## Cu2 Ga1 Zn3 (P-4m2)
DFT (PBEsol) results
average volume per atom: 15.2 Å³ per atom

## Ag1 Pd1 Sc1 (I4mm)
HISS results
DOS within ~0.2 eV of EF: 0.478 states/eV per atom
average electron speed at the Fermi level: 5.490 10⁵ m/s

## Nb1 Ti2 Zn1 (Cmmm)
HSE06 hybrid DFT results
DOS within ~0.4 eV of EF: 0.984 states/eV per atom
largest normal-mode wavenumber at the simulation cell's Brillouin-zone center: 256.8 cm-1

## ε-TaN (P-62m), under biaxial strain of +1.6% in the (0001) plane
HSE06 hybrid DFT results
average volume per atom: 11.5 Å³ per atom
experimental value: unstrained TaN (P-62m): volume 11.34 Å³/atom (diffraction)

## Cu2ZnGa2Se5 (Cm)
DFT (PBEsol) results
bulk modulus: 69 GPa

## Co1 Ru7 (Fm-3m)
MACE-MPA-0 (machine-learned potential) results
average volume per atom: 13.6 Å³ per atom

## Al1 Ca1 Zn1 (C2/m)
PET-MAD-S 1.6 (machine-learned potential) results
VRH shear modulus G: 30.26 GPa
E_Hill: 76.05 GPa
VRH Poisson's ratio: 0.257
longitudinal acoustic velocity (polycrystalline average): 5.197 km s⁻¹
polycrystalline transverse sound velocity: 2.974 km s⁻¹
ΘD (elastic): 354.2 K

## Mg6NPBi2 (Fm-3m)
SevenNet-l3i5 (machine-learned potential) results
formation energy per atom: -0.46 eV atom⁻¹